Calculated properties

compound, symmetry, system, method, remark, result, experimental value
Mn2IrCo2PdGa2, P-4m2, at 8 GPa, LAK, -, net moment 1.20 μB per atom, -
GaHfS₂, R3̄m, -, optB88-vdW, -, elastic constant C44 0.29 GPa, -
Al₄Ru₂TaTi, P4mm, -, PET-OMat-S (machine-learned potential), -, energy of formation -0.37 eV per atom, -
3R-S₂W, R3m, "[11̄00], [112̄0] shear strain component = +1.5%", DFT-LDA, -, hole mass (harmonic mean over directions) 0.731 m_e; energy relative to the unstrained cell 1.224 meV/atom; shear stress 1.551 GPa, "S2W (single layer, P63/mmc): hole mass = 0.39 m_e (monolayer, film, 300 K, parabolic fit of ARPES bands)"
Br₂GeI, C2/m, -, GLLB-SC, -, hole mass (harmonic mean over directions) 2.288 m_e, -
Bi₂ClIS₂, P3m1, -, r²SCAN-L, -, hole mass (harmonic mean over directions) 1.829 m_e, -
beta-SeSn, -, "biaxial ε∥ = +3%, (001) plane", DFT-LDA, doubtful: the gap is so narrow that the bands may be crossed or inverted, theoretical band gap 0.05 eV, "unstrained SeSn (B29, Pnma): band gap = 0.88 eV"
Li4AlGa3O8, P1, -, LDA+U, -, theoretical band gap 3.71 eV, -
C₆H₆N₄O₂, P1̄, "biaxially strained by +2% in the (100) plane, cell otherwise fixed", rVV10, -, "energy relative to the unstrained cell 1.173 meV/atom; mean in-plane stress, positive in tension 1.017 GPa", -
Co₆NiPd, Pmm2, -, SCAN, -, net moment 1.49 μB per atom, -
KSe₄TaTl₂, I4̄2m, -, GAM, -, volume 35.5 Å³ per atom, -
C₄MoSi₂Ti, P3m1, -, PET-OMat-S (machine-learned potential), -, volume 11.8 Å³ per atom, -
BGaN₂, P4̄m2, +1% [110] uniaxial strain, r2SCAN meta-GGA, doubtful: the result may have an error that comes from the set-up or the analysis, hole mass (harmonic mean over directions) 0.567 m_e, -
CdCoRhTi, F4̄3m, -, r²SCAN+SOC, -, density of states within about 0.2 eV of the Fermi level 0.258 states/eV per atom, -
N, R3̄c, -, HSE06+D3, "doubtful: the pseudopotential, basis or grid may have caused an error", density 1.106 g/cm³, "N2 (face-centred cubic, Pa-3): density = 1.026 g/cm³ (single crystal)"
Cs3Rb2AuSbAs, R3m, -, r2SCAN meta-GGA, -, hole mass (harmonic mean over directions) 1.028 m_e, -
HfSe₂Te₂Zr, C2/m, -, optB88-vdW, -, energy of formation -1.21 eV per atom, -
Li2InGaS4, I-42m, -, DFT (PBEsol), -, extinction coefficient at 193 nm 1.757, -
Hf3RhCo2Al3, P-62m, -, HSE06 hybrid DFT, doubtful: it relaxed to a cell whose proportions differ from the given one's by over 8%, theoretical band gap 0.00 eV, -
Ir₂Ru₃Sc₆, Immm, -, r2SCAN meta-GGA, -, elastic Debye temperature 313.0 K, -
C₆H₆AlIO₂, P1̄, 0.5 GPa, SevenNet-0+D3(BJ) (machine-learned potential), -, volume 11.1 Å³ per atom, -
AlZn₂, C2/c, -, DFT-LDA, -, density of states within about 0.2 eV of the Fermi level 0.294 states/eV per atom, -
CdF₆MgTl₂, P4/mmm, 3 GPa, HSE06 hybrid DFT, -, change in volume -3.760 %, -
HgIInTe, P3m1, "biaxial ε∥ = -0.8%, (0001) plane", optB88-vdW, -, "energy relative to the unstrained cell 0.527 meV/atom; mean in-plane stress, positive in tension -0.335 GPa", -